Computed values

B2NAs (P-4m2), -1% (001) biaxial strain
functional: GFN1-xTB (tight binding)
volume: 9.4 Å3/atom

TaSiC2 (P-4m2)
functional: PBEsol
volume: 12.1 Å3/atom

rock-salt HfN (Fm-3m)
functional: rev-vdW-DF2
volume: 11.5 Å3/atom
measured: volume = 11.53 Å³/atom (diffraction)

YAlN2 (P3m1)
functional: PBEsol
volume: 14.1 Å3/atom

antifluorite Na2S (Fm-3m), -1% biaxial strain in the (001) plane
functional: MACE-MPA-0+D3(BJ) (machine-learned potential)
volume: 22.2 Å3/atom
measured: unstrained Na2S (Fm-3m): volume = 23.39 Å³/atom (diffraction)

CsHgBr3 (Pm-3m)
functional: SCAN
volume: 34.9 Å3/atom
measured: volume = 38.42 Å³/atom (diffraction)

Sr2NH (R-3m), +1.2% uniaxial strain parallel to [11-20]
functional: vdW-DF-cx
volume: 19.6 Å3/atom

TiTaAl2 (P4/mmm)
functional: PBEsol
volume: 16.1 Å3/atom